Computed values

PBEsol run on FeB-type HfSi, (001) slab, t_film = 7.8 Å finished: nearest-neighbor distance averaged over all atoms = 2.539 Å, extent of the slab's atomic coordinates along the surface normal = 6.784 Å, minimum atomic pair distance r_min = 2.412 Å
HSE03 run on Al2Se3 [Cc] finished: theoretical largest gap near E_F = 2.680 eV, theoretical E_LUMO − E_HOMO = 2.680 eV [experiment: band gap = 3.1 eV (α, monoclinic)]
PET-OMat-S (machine-learned potential) run on Al2In2P2AsSb [Pmm2] finished: G_Hill = 31.11 GPa, VRH Young's modulus = 79.11 GPa, highest phonon frequency at q = 0 for the cell used in the calculation = 368.5 cm-1, energy of mixing ΔE_mix (reference states: In4P2AsSb and Al4P2AsSb, both in space group Pmm2) = 13.81 meV atom⁻¹, Hill-averaged Poisson ratio = 0.272, empirical Vickers hardness estimate = 4.697 GPa
revPBE run on orthorhombic NiGe [Pnma], (100) surface, 10.7 Å film finished: near-Fermi-level density of states (DOS, window half-width ≈ 0.2 eV) = 0.440 states/eV per atom
r2SCAN run on LaRu3SiGe [P63/mmc] finished: near-Fermi-level density of states (DOS, window half-width ≈ 0.4 eV) = 0.815 states/eV per atom
LDA run on NbTi3C4 [R-3m], neutral C vacancy (next to 3 Nb and 3 Ti), 32-atom supercell finished: average outward relaxation of the first-neighbor shell around the defect = 0.063 Å, maximum change in position of a host atom = 0.070 Å
PBE+D3(BJ) run on WTaS2Se2 [P3m1] finished: cell length a = 3.290 Å, cell length c = 12.35 Å
PBE run on Zr2TiSnS5Se3, two-dimensional structure (remark: doubtful) finished: work function = 5.9 eV
MACE-MPA-0 (machine-learned potential) run on ZrSn2GeO8 [I-4] finished: volume = 11 Å³/atom
PBEsol run on Sc2O3 [C2/m], (100) slab, t_film = 22.6 Å finished: ionisation energy = 6.6 eV
r2SCAN run on In3GaAlP5 [R3m], (11-20) surface, 8.1 Å film finished: ionisation energy = 5.6 eV
r2SCAN run on δ′-Ti2N [I41/amd], C substituting for N, 25% C finished: near-Fermi-level density of states (DOS, window half-width ≈ 0.4 eV) = 0.462 states/eV per atom
PBE run on Li2LuIn [Fm-3m], (110) slab, t_film = 7.2 Å finished: work function = 3.8 eV
PBEsol run on KFe2As2 [I4/mmm], (101) slab, t_film = 3.6 Å (remark: doubtful: it includes the strain energy of another functional's geometry) finished: surface energy γ = 1.0 J/m^2
LDA run on InAs, Ge dopant on an As site, site fraction 1/16 (remark: doubtful: it includes the strain energy of another functional's geometry) finished: energy of substitution = 1.0 eV
PBEsol run on SrBiO2I [Cmcm], (100) surface, 11.7 Å film finished: ionisation energy = 6.0 eV
r2SCAN run on VNiSi [F-43m], (110) slab, t_film = 3.9 Å (remark: doubtful) finished: near-Fermi-level density of states (DOS, window half-width ≈ 0.2 eV) = 0.287 states/eV per atom, spin polarization P close to the Fermi level = 43.82 %
LDA run on ZrTi3O8 [Cmmm], (010) surface, 9.8 Å film finished: ionisation energy = 7.3 eV
r2SCAN run on Pt3Se2S4, sheet (remark: doubtful: it includes the strain energy of another functional's geometry) finished: E_form = -0.4 eV/atom
MACE-MPA-0 (machine-learned potential) run on MgGeO3 [C2/m] finished: volume = 11 Å³/atom [experiment: MgGeO3 (C2/c): volume = 10.88 Å³/atom (293 K, diffraction)]
PBE run on Nb4AsP3 [Cc], Ge dopant on a P site (site 2 of 3), site fraction 1/12 finished: cell length a = 9.599 Å, lattice constant b = 9.599 Å, cell length c = 6.223 Å, average distance from the dopant site to its 6 nearest neighbors = 2.631 Å, change in average atomic volume = 0.645 %
PBE run on WTiO4 [Imm2], (100) slab, t_film = 4.0 Å finished: surface energy γ = 0.4 J/m^2
PBE+D4 run on CdZnS2 [P3m1], (11-20) slab, t_film = 5.9 Å finished: CBM depth below vacuum = 3.8 eV
PBEsol run on GaN, (10-10) slab, t_film = 11.0 Å finished: ionisation energy = 5.7 eV [experiment: GaN (P63mc): ionisation energy = 7.5 eV (p-type; sum of electron affinity and band gap)]